Computed values

MS-B86bl predicts that CuMnAs (No. 129) (-2% (001) biaxial strain) (remark: not the ground state) has a density of states N(E) averaged over approximately E_F ± 0.2 eV of 0.557 states/eV per atom, a spin polarization ratio near the Fermi energy of -14.48 % and a largest atomic spin magnetic moment of 3.210 μ_B. Measurements on CuMnAs (tetragonal Cu2Sb type, P4/nmm) find an ordered moment of 3.6 μB (film, for Mn, 300 K, neutron diffraction).

r²SCAN+D3(BJ)-ATM gives Ba (Im-3m) (+1.5% biaxial strain in the (001) plane) a density of states N(E) averaged over approximately E_F ± 0.2 eV of 1.255 states/eV per atom, a ⟨v_F⟩ of 3.919 10⁵ m/s, a Drude plasma energy ħω_p averaged over directions of 2.929 eV, a Drude plasma frequency for light polarized in the basal plane of 2.949 eV, a Drude ħω_p (c-axis component) of 2.888 eV and a direction-averaged resistivity scaling figure of merit (ρ_0λ) of 25.06 10⁻¹⁶ Ω m².

PBEsol predicts that La2TiNbGe2 (No. 115) has a density of states N(E) averaged over approximately E_F ± 0.2 eV of 1.053 states/eV per atom.

optB88-vdW gives Pd5AgS (No. 123) (at the lattice parameters of Pd5AgSe) (remark: doubtful) a density of states N(E) averaged over approximately E_F ± 0.2 eV of 0.629 states/eV per atom.